Q: What does rigid-ion Morse (force field) give for Rh2O3(II)-type Fe2O3 [Pbcn] (+1% uniaxial strain along [100], other dimensions held)?
A: The ΔE vs. the undeformed cell is 1.111 meV/atom and the uniaxial normal stress (compression negative) is 3.742 GPa.

Q: What does PET-OMAD-S (machine-learned potential) give for Ba<sub>2</sub>Cu<sub>2</sub>PAs [P-6m2, #187] (+3% biaxial strain in the (10-10) plane, other dimensions held)?
A: The ΔE vs. the undeformed cell is 16.85 meV/atom and the average in-plane stress (σ<sub>xx</sub> + σ<sub>yy</sub>)/2 (tensile > 0) is 3.559 GPa.

Q: What does SG4 give for NbWRuCo<sub>5</sub> [Pmm2, #25] (remark: doubtful: the average over energy may be far from the value at the Fermi level itself, and can even change the other way)?
A: The electronic density of states near the Fermi level (within about 0.2 eV) is 0.891 states/eV per atom.

Task: estimate the r²SCAN result for In<sub>5</sub>CN<sub>4</sub> [I4/m, #87] (+0.75% biaxial strain in the (110) plane).
Answer: cell length c 4.721 angstrom, calculated density 8.188 g/cm^3, mean nearest-neighbour distance 2.322 angstrom, shortest C–neighbor distance in the first coordination shell 2.343 angstrom, longest C bond length in the first coordination shell 2.364 angstrom and (110) out-of-plane strain -0.599 %

Task: estimate the SCAN result for CoAl<sub>2</sub> [Fm-3m, #225].
Answer: atomic volume 14.6 Å3/atom

Task: estimate the vdW-DF-cx result for HgI [I4/mmm, #139] (-2% biaxial strain in the (001) plane) (remark: doubtful: it relaxed to a cell whose proportions differ from the given one's by over 8%).
Answer: ΔE vs. the undeformed cell 3.789 meV/atom and average in-plane stress (σ<sub>xx</sub> + σ<sub>yy</sub>)/2 (tensile > 0) -0.996 GPa

Task: estimate the rev-vdW-DF2 result for C5N4 [R3c] (+3% biaxial strain in the (11-20) plane) (remark: doubtful).
Answer: electron effective mass m* 2.35 m_e

Task: estimate the B3LYP result for C<sub>17</sub>H<sub>15</sub>NO<sub>4</sub> [P1, #1].
Answer: calculated band gap 3.69 eV

Task: estimate the r²SCAN result for RhPd8 [I4/mmm] (+2.25% biaxial strain in the (001) plane).
Answer: lattice parameter along the a axis 8.464 angstrom, cell length c 3.769 angstrom, calculated density 11.74 g/cm^3, mean nearest-neighbour distance 2.734 angstrom, shortest Pd–neighbor distance in the first coordination shell 2.730 angstrom and longest Pd bond length in the first coordination shell 2.847 angstrom

Q: What does r²SCAN+SOC give for NbFeIr<sub>2</sub> [P4/mmm, #123]?
A: The electronic density of states near the Fermi level (within about 0.2 eV) is 0.741 states/eV per atom, the largest on-site spin moment is 2.465 μB and the largest single-atom μ<sub>orb</sub> (magnitude) is 0.064 μB.

Q: What does r²SCAN+D3(BJ) give for In<sub>5</sub>AlP<sub>4</sub>As<sub>2</sub> [P3m1, #156]?
A: The calculated band gap is 0.76 eV.

Task: estimate the MGGAC result for PbZn<sub>3</sub>Se<sub>4</sub> [R3m, #160].
Answer: calculated min. direct gap 1.552 eV

Q: What does MACE-MPA-0 (machine-learned potential) give for NbWPtCu [Pmm2] (at 16 GPa)?
A: The atomic volume is 14.4 Å3/atom.

Task: estimate the mTASK result for C<sub>6</sub>H<sub>10</sub>Cl<sub>4</sub>N<sub>4</sub>Ni [P-1, #2].
Answer: calculated min. direct gap 1.597 eV

Task: estimate the EAM (force field) result for Ni<sub>2</sub>Cu<sub>5</sub> [R-3m, #166] (remark: without LO-TO splitting).
Answer: highest-frequency Γ mode without LO–TO splitting 296 cm⁻¹

Task: estimate the PET-OMat-S+D3(BJ) (machine-learned potential) result for SiCl<sub>4</sub> [I-43m, #217].
Answer: bulk modulus 4 GPa

Q: What does GGA-PBEsol give for NbRh<sub>3</sub> [P6<sub>3</sub>/mmc, #194]?
A: The atomic volume is 14.2 Å3/atom.
When NbRh3 (Pm-3m) is measured, the volume is 14.43 Å³/atom (diffraction).

Q: What does GGA-PBEsol give for BaSrCa2Zn2N4 [Amm2]?
A: The E<sub>form</sub> is -0.61 eV/atom.

Q: What does GGA-PBEsol give for MgIn<sub>2</sub>Te<sub>4</sub> [Ama2, #40]?
A: The bulk modulus is 24 GPa.

Task: estimate the HSE06+D3 result for IBr<sub>3</sub> [P-1, #2] (at 4 GPa).
Answer: atomic volume 29.1 Å3/atom

Q: What does r²SCAN give for YSc2As3 [I4/mmm]?
A: The atomic volume is 22.1 Å3/atom.

Task: estimate the vdW-DF result for CoPd [Pmma, #51] (-3% biaxial strain in the (001) plane).
Answer: magnetization M 1.10 Bohr magnetons per atom
When unstrained CoPd (alloy, Fm-3m) is measured, the saturation moment per atom is 1.165 μB (magnetic induction).

Task: estimate the optPBE-vdW result for TaTiAl<sub>6</sub> [Cmme, #67] (at 8 GPa).
Answer: electronic density of states near the Fermi level (within about 0.4 eV) 0.299 states/eV per atom

Task: estimate the N12 result for MgPb<sub>3</sub>Se<sub>3</sub>Te [Pmm2, #25].
Answer: median energy of optical excitations 2.569 eV

Q: What does SevenNet-l3i5+D3(BJ) (machine-learned potential) give for SnS<sub>2</sub> [R-3m, #166] (at 1 GPa)?
A: The atomic volume is 22.1 Å3/atom.

Task: estimate the r²SCAN+D3(BJ) result for C<sub>18</sub>H<sub>10</sub>Cl<sub>2</sub> [P-1, #2] (at 6 GPa) (remark: without LO-TO splitting).
Answer: highest-frequency Γ mode without LO–TO splitting 3247 cm⁻¹

Task: estimate the r²SCAN result for Ba<sub>3</sub>MoN<sub>3</sub> [Cmcm, #63].
Answer: electronic density of states near the Fermi level (within about 0.4 eV) 0.375 states/eV per atom

Q: What does r²SCAN give for Na<sub>2</sub>TcFCl<sub>5</sub> [I4mm, #107]?
A: The atomic volume is 22.2 Å3/atom.

Task: estimate the r²SCAN result for Ir3CuAl4 [Pmmm].
Answer: calculated density 11.63 g/cm^3, mean nearest-neighbour distance 2.582 angstrom, lattice parameter along the a axis 2.949 angstrom, cell length b 4.251 angstrom, cell length c 8.521 angstrom and average Ir-site bond length (8 nearest neighbors) 2.591 angstrom

Q: What does r²SCAN give for Au<sub>2</sub>CuSn [Fm-3m, #225] (at 2 GPa)?
A: The electronic density of states near the Fermi level (within about 0.2 eV) is 0.257 states/eV per atom and the Fermi velocity averaged over the Fermi surface is 9.858 10⁵ m/s.

Q: What does r²SCAN give for ScIrCoGe [F-43m, #216]?
A: The electronic density of states near the Fermi level (within about 0.2 eV) is 0.295 states/eV per atom, the Fermi velocity averaged over the Fermi surface is 5.241 10⁵ m/s, the spin polarization P close to the Fermi level is 79.46 %, the Hill-averaged shear modulus G<sub>H</sub> is 63.85 GPa, the VRH Young's modulus is 170.7 GPa and the elastic stiffness constant C<sub>11</sub> is 237.3 GPa.

Q: What does MACE-MPA-0 (machine-learned potential) give for YLuO3 [Pnma] (+3% biaxial strain in the (100) plane)?
A: The atomic volume is 14.2 Å3/atom.